Computed values

According to hybrid DFT (HSE06), orthorhombic NiPt₂Ag₅ (#65) has a volume of 16.2 Å³/atom. According to DFT (r2SCAN), tetragonal SrPtZn (#129) has a volume of 22.8 Å³/atom. According to rVV10, HgPH3 (P21/m) has a volume of 17.9 Å³/atom. At the PET-MAD-S 1.6 (machine-learned potential) level, hexagonal PdAu₃Cu₂In₃ (#189) shows a volume of 17.3 Å³/atom. According to DFT (r2SCAN), monoclinic Y₈C₄Bi (#12) has a volume of 22.2 Å³/atom. According to DFT (PBEsol), monoclinic FeAsSe (#14) has a volume of 15.3 Å³/atom. According to r²SCAN+rVV10, orthorhombic Ir₂Pd₂CoNi₃Si₄ (#42) has a volume of 12.2 Å³/atom. According to SevenNet-l3i5 (machine-learned potential), tetragonal Fe₆InGe (#123) has a volume of 13.1 Å³/atom. At the DFT (r2SCAN) level, tetragonal Fe₄Pt₅ (#139) shows a volume of 14.2 Å³/atom. At the DFT (PBEsol) level, tetragonal WMo₂Cr (#99) shows a volume of 14.4 Å³/atom. At the PET-OMat-S (machine-learned potential) level, monoclinic Zr₂GaS₄ (#10) shows a volume of 24.1 Å³/atom. At the CHGNet 0.3.0 (machine-learned potential) level, trigonal ordered Zr₀.₅Ti₀.₅Mn₂ (#164) shows a volume of 13.5 Å³/atom. According to DFT (r2SCAN), orthorhombic Y₂PtSi (#38) has a volume of 22.3 Å³/atom. According to PET-OMat-S (machine-learned potential), tetragonal HfZr₂Zn₃ (#123) has a volume of 18.4 Å³/atom. At the DFT (PBEsol) level, TaNbWMo (F-43m) shows a volume of 16.4 Å³/atom. At the PET-OMAD-S (machine-learned potential) level, beta-RuP4 (P-1) shows a volume of 15.3 Å³/atom. Measurements on it find a volume of 15.44 Å³/atom (diffraction). According to r²SCAN+SOC, orthorhombic Nb₃Pd (#65) has a volume of 17.1 Å³/atom. At the MACE-MPA-0 (machine-learned potential) level, tetragonal Hf₂ZrCu₅ (#139) shows a volume of 15.8 Å³/atom. According to DFT (r2SCAN), monoclinic Ca₂PdAuAl₂Ge₂ (#6) has a volume of 21.2 Å³/atom. According to PET-OMAD-S+D3(BJ) (machine-learned potential), Mg2Al2Te2Se3 (C2/m) has a volume of 24.0 Å³/atom. At the hybrid DFT (HSE06) level, K3F2Br (Immm) shows a volume of 25.9 Å³/atom. According to PET-MAD-S 1.6+D3(BJ) (machine-learned potential), 4H-silicon carbide (#186) has a volume of 10.2 Å³/atom. As measured, SiC (R3m) has a volume of 10.36 Å³/atom (diffraction). At the DFT (PBEsol) level, orthorhombic Fe₅PtPdNi₃ (#38) shows a volume of 11.8 Å³/atom. At the DFT (PBEsol) level, palmierite-type Sr₃P₂O₈ shows a volume of 12.6 Å³/atom. Experiment gives it a volume of 12.69 Å³/atom (diffraction).